## SrRhNiGa₂ (space group I-4m2), (100) face, 6.2 Å thick film
HSE06 results
computed VBM–CBM gap: 0.00 eV

## Mg₂PdAu₆ (space group C2/m), (010) face, 3.9 Å thick film
PET-OMat-S (machine-learned potential) results
surface energy: 1.03 J/m2

## Nb₈Au (space group I4/mmm), (100) face, 14.5 Å thick film
r2SCAN+SOC results
density of states within about 0.2 eV of the Fermi energy: 1.063 states/eV per atom

## Rb3Li3Zn2CdS6 (space group F222)
PBEsol+D3 results
remark: doubtful: it includes the strain energy of another functional's geometry
energy relative to the composition-weighted average of RbLiCdS₂ and RbLiZnS₂ in their I-4m2 forms: -0.800 meV per atom

## Hf₆CuTe₂ (space group P-62m), (10-10) face, 19.5 Å thick film
HSE06 results
density of states within about 0.2 eV of the Fermi energy: 0.617 states/eV per atom

## B2 UAs, (110) face, 7.3 Å thick film
LDA results
magnetic moment: 1.25 μ_B/atom

## Mo₇Ni (space group Im-3m), neutral Ni vacancy (V_Ni), periodic cell with 32 atoms
LDA results
remark: doubtful: the average over energy may be far from the value at the Fermi level itself, and can even change the other way
density of states within about 0.4 eV of the Fermi energy: 0.876 states/eV per atom

## V2CrCo (space group P4/mmm)
LDA results
magnetic moment: 0.00 μ_B/atom

## InSbSSe₂, neutral In vacancy (V_In) in a sheet, periodic cell with 35 atoms
r2SCAN results
remark: doubtful: the cells may differ in a second way, such as a distortion that only some of them made, so their differences needn't come from the stated change
vertical height h between the lowest and highest atoms: 6.900 Å
average outward movement of the atoms coordinating the defect site: 0.046 Å
largest displacement of a host atom: 1.822 Å

## ZrNb₄CrC₆ (space group P2/m), neutral C vacancy (V_C) (site 1 of 4), 24-atom supercell, referenced to the pure elements
HSE06 results
remark: not the ground state; doubtful: it includes the strain energy of another functional's geometry
formation energy E_f: 0.54 eV

## IrGe₂ (space group C2/m), neutral Ir vacancy (V_Ir), Ge-rich limit, 36-atom supercell
r2SCAN results
formation energy E_f: 1.24 eV

## ordered SnS₀.₇₅Se₀.₅Te₀.₇₅ (space group P3m1), neutral Se vacancy (V_Se) (site 2 of 2), 36-atom supercell, referenced to the pure elements
r2SCAN+D3(BJ) results
remark: doubtful: a reported test of magnetic order or of stability may not show what is said of it
formation energy E_f: 0.93 eV

## ordered In₀.₇₅Ga₀.₂₅P₀.₃₇₅As₀.₆₂₅ (space group P1), neutral Ga antisite on the P site (Ga_P) (next to 2 Ga and 2 In), periodic cell with 32 atoms
LDA results
computed electronic gap between occupied and empty levels: 0.000 eV

## BaNb2O6 (space group Pbam)
AM05 results
computed largest energy gap near the Fermi level: 2.680 eV
computed electronic gap between occupied and empty levels: 2.680 eV
experiment: BaNb2O6 (C2221): band gap 3.84 eV (powder, diffuse reflectance)

## Nb₃Mo₂CrC₆ (space group C2/m)
HSE06 results
computed VBM–CBM gap: 0.00 eV

## Heusler TiPd2Al (space group Fm-3m), (110) surface, 19.7 Å film
optB86b-vdW results
computed VBM–CBM gap: 0.00 eV

## NiCuAl₂ (space group Fm-3m), substitutional Li impurity at the Cu site (Li_Cu), on 1 of 8 sublattice sites
SG4 results
density of states within about 0.4 eV of the Fermi energy: 0.234 states/eV per atom

## Ta₆Mo₆S₁₁NSe₁₂, free-standing 2D crystal
r2SCAN+SOC results
remark: doubtful
work function φ: 5.91 eV

## Rb2LiAlF6 (space group P-3m1)
sX-LDA results
computed largest energy gap near the Fermi level: 9.501 eV
computed electronic gap between occupied and empty levels: 9.501 eV

## Hf₂CSn (space group R-3m), neutral C vacancy (V_C), periodic cell with 28 atoms
PBEsol results
remark: doubtful: the average over energy may be far from the value at the Fermi level itself, and can even change the other way
density of states within about 0.4 eV of the Fermi energy: 0.473 states/eV per atom

## Zn3Ga2Ge3N8 (space group P-4), neutral Ga vacancy (site 2 of 2), 32-atom cell, from the pure elements
PET-OMat-S+D3(BJ) (machine-learned potential) results
formation energy E_f: 6.49 eV

## Hf3ZrC2N2 (space group C2/m), (010) surface, 8.1 Å film
HSE06 results
computed VBM–CBM gap: 0.00 eV

## Zn₆S₅Te (space group R3)
PBEsol results
computed largest energy gap near the Fermi level: 1.675 eV
computed electronic gap between occupied and empty levels: 1.675 eV

## Pd₈AgTe₂ (space group C2/m), (100) face, 13.8 Å thick film
PBEsol results
⟨dNN⟩: 2.660 Å
separation of the film's two opposite outermost atomic planes: 12.49 Å
shortest interatomic distance d_min: 2.583 Å